First-principles data

CoErIn₅ (#123); DFT-r2SCAN; volume per atom 21.7 Å³/atom
(101̄0) alpha-trisilicon tetranitride surface (#159); r2SCAN+rVV10 (remark: may be polar); surface energy 3.06 J/m2; vs measured: Si3N4 (phase not stated): mean surface energy = 1.8 J/m² (powder, clean, not oxidised)
Lu₂MnSn₂ (#127); DFT-r2SCAN; bulk modulus K 71 GPa
Fe2P (P-62m); DFT-r2SCAN; volume per atom 10.9 Å³/atom; vs measured: volume = 11.42 Å³/atom (85 K, diffraction)
cavoite (CaO₇V₃); DFT-HSE06; calculated band gap 3.88 eV
cristobalite-type BPO4 (I-4); AFQMC on cohesion (with the RPA's size correction); AFQMC cohesive energy 5.92 eV/atom; fraction of the cohesive energy due to electron correlation 33.2 %
BaO₈V₃ (#11); r2SCAN+U+rVV10; max. atomic moment 0.68 Bohr magnetons; magnetisation μ_0M 0.00 T; energy advantage of parallel spin alignment over the best alternative arrangement -2 meV per magnetic atom
InMo₃Te₃ (#176); r2SCAN+rVV10; mass per unit volume 7.32 g/cm^3; decomposition energy ΔE_d (compound minus competing phases) -8 meV atom⁻¹; atomization energy per atom 4.27 eV/atom
CrNa₄O₅ (#1); r2SCAN+U (remark: not an altermagnet); current spin polarization along the optimal direction 0.00 %; maximum altermagnetic splitting ΔE_max 0.00 eV; average altermagnetic spin splitting 0.000 eV
oxalonitrile (#61); diffusion Monte Carlo on cohesion (with LDA's fixed nodes, against r2SCAN); DMC correction to E_coh 0.03 eV/atom
potassium tetrafluoroindate (#63); DFT-r2SCAN; modulus of rigidity (G) 20 GPa; elastic modulus (E) 51 GPa
(211̄) Mg₆Ni surface (#2), no spin; DFT-r2SCAN; electron work function 3.82 eV